formula; space group; observed; theory; remark; volume [Å³ per atom]
TaMo5Ir6; Pmm2; -; DFT-r2SCAN; -; 15.0
Zr6AlN; R-3; -; DFT-r2SCAN; -; 20.0
ordered Mg0.2Hg0.6Zn0.2Te; R3m; -; MACE-MPA-0+D3(BJ) (machine-learned potential); -; 33.5
SrSiO3; R-3m; SrSiO3 (C2/c): volume 14.87 Å³/atom (293 K, diffraction); SevenNet-l3i5+D3(BJ) (machine-learned potential); -; 10.6
AgSb3; R-3m; -; DFT-r2SCAN; -; 26.3
Ce2GeCl2; P-3m1; -; rev-vdW-DF2; -; 27.9
Ti4Ag4Cu4Al3Ga; P-43m; -; DFT-r2SCAN; -; 15.0
RuSeTe; P21/c; -; DFT-PBEsol; -; 20.2
ordered HgSn2Te0.5S0.5Se2; Cmmm; -; DFT-r2SCAN; -; 26.4
W2Pd3Pt3; C222; -; EAM (force field); -; 15.8
ordered Sn0.5Ge0.5SSe; Cm; -; HSE06+D3; -; 23.3
ordered Zn0.125Cd0.125Hg0.75S0.5Te0.25Se0.25; Cm; -; PET-OMAD-S (machine-learned potential); -; 27.4
Fr2NiH3F; Fmm2; -; DFT-HSE06; -; 24.7
Sc3RhPd2Ga3; P-62m; -; SevenNet-0 (machine-learned potential); -; 17.2
ordered FeCo2In0.25Ga0.75; Pm-3m; -; DFT-r2SCAN; -; 11.8
ordered Sn0.375Ge0.625; P-43m; -; DFT-r2SCAN; -; 27.3
CaSc4Ga5; P4/mmm; -; r2SCAN+D3(BJ)-ATM+SOC; -; 19.3
Co4GaSe8; F-43m; -; r2SCAN+rVV10; -; 19.2
Ni2CuAl4; R-3m; -; MACE-MPA-0 (machine-learned potential); -; 13.5
ordered Cu2GeSTe1.5Se0.5; P1; -; DFT-PBEsol; -; 22.5
LuScCu2O2Se2; P4mm; -; DFT-PBEsol; -; 14.9
Mg2La8In; C2/m; -; DFT-PBEsol; -; 32.1
Fe2S3; R-3c; -; DFT-r2SCAN; -; 13.7
Ta2Ti3WRu6; Immm; -; DFT-HSE06; -; 14.8
TaW5Mo4; P4/mmm; -; DFT-PBEsol; -; 15.7
IrBi2; C2/m; -; SevenNet-l3i5 (machine-learned potential); -; 26.4
ordered GaP0.4As0.4Sb0.2; C2; -; DFT-PBEsol; -; 22.6
Mg2Sc2Zr; Fmmm; -; DFT-PBEsol; -; 22.8
ordered Mg0.25Hg0.25Zn0.5Te; I-42m; -; DFT-PBEsol; -; 30.8
Co3IrAlGa3; Pmmm; -; DFT-r2SCAN; doubtful: the cells may be in different spin or electronic states, so their differences needn't come from the stated change; 12.1
B6AlInSb6As2; Fmm2; -; MACE-MPA-0 (machine-learned potential); -; 20.1
Sr2OsRhO6; R-3; -; LAK; -; 12.8